Benchmark for BiOCl (P4/nmm)

Lattice constant a. Measurements give 3.883 Å (tetragonal), 3.892 Å (tetragonal, powder, XRD), 3.891 Å (PbFCl type, 299 K) and 3.898 Å (tetragonal). Calculations give 3.856 Å with DFT-LDA.

Lattice constant c. Experiment gives 7.369 Å (tetragonal) and 7.36 Å (PbFCl type). Calculations give 7.16 Å with DFT-LDA.

Band gap. Measurements give 3.44 eV (tetragonal, powder, UV-vis diffuse reflectance), 3.21 eV (undoped) and 3.2 eV (approximate value). Calculations give 2.65 eV with TPSS, 2.53 eV with DFT-LDA, 2.58 eV with WC, 3.63 eV with HSE06@PBE, 3.60 eV with GW (G0W0@PBE) and 2.62 eV with GGA-PBE.

Volume. Measurements give 18.49 Å³/atom (293 K, diffraction), 18.59 Å³/atom (diffraction) and 18.52 Å³/atom (diffraction). Calculations give 19.5 Å³/atom with TPSS and 17.75 Å³/atom with DFT-LDA.

Density. Experiment gives 7.72 g/cm³ (288 K). Calculations give 8.122 g/cm³ with DFT-LDA.

Formation energy. Measurements give -369 kJ/mol, or -1.27 eV/atom (formation enthalpy, tetragonal) and -87.3 kcal/mol, or -1.26 eV/atom (formation enthalpy, 298 K). Calculations give -1.574 eV/atom with DFT-LDA.